First-principles data

HSE06 gives ScCuOTe (R-3m) a calculated minimum direct band gap of 0.723 eV.
QSGW predicts that GeO3Zr (R3m) (remark: doubtful: the step to a band edge, which was taken from another method's bands, may not hold here) has a calculated minimum direct band gap of 6.201 eV.
HSE06+D3 gives In6S3Se2Te (P3m1) (-3% [11-20] uniaxial strain, lateral dimensions fixed) a calculated minimum direct band gap of 0.557 eV, a strain energy of 6.340 meV per atom and an axial stress under uniaxial loading (tensile positive) of -2.340 GPa.
SCAN predicts that H7NSSi2 (Cc) (+1.5% equibiaxial strain in (001), other strain components zero) has a calculated minimum direct band gap of 3.346 eV.
HSE06 predicts that AlLiSe2 (I-42d) (-2.4% axial strain in the [100] direction) has a calculated minimum direct band gap of 4.030 eV, a harmonic mean of the directional hole effective masses of 0.597 m₀, a strain energy of 1.532 meV per atom and an axial stress under uniaxial loading (tensile positive) of -0.850 GPa. Experimentally, unstrained AlLiSe2 (Pna21) has a band gap of 3.6 eV (powder, optical band gap).
HSE06 predicts that BaBiFSe2 (P4/nmm) (+1% axial strain in the [110] direction) has a calculated minimum direct band gap of 1.104 eV, a strain energy of 0.664 meV per atom and an axial stress under uniaxial loading (tensile positive) of 0.837 GPa.
rVV10 predicts that Al2Se5 (C2/m) (under 1.5 GPa pressure) has a calculated minimum direct band gap of 1.421 eV.
HSE06 gives beta-SSn a calculated minimum direct band gap of 1.223 eV. Experiment gives SSn (orthorhombic, Pnma) a smallest direct gap of 1.3 eV.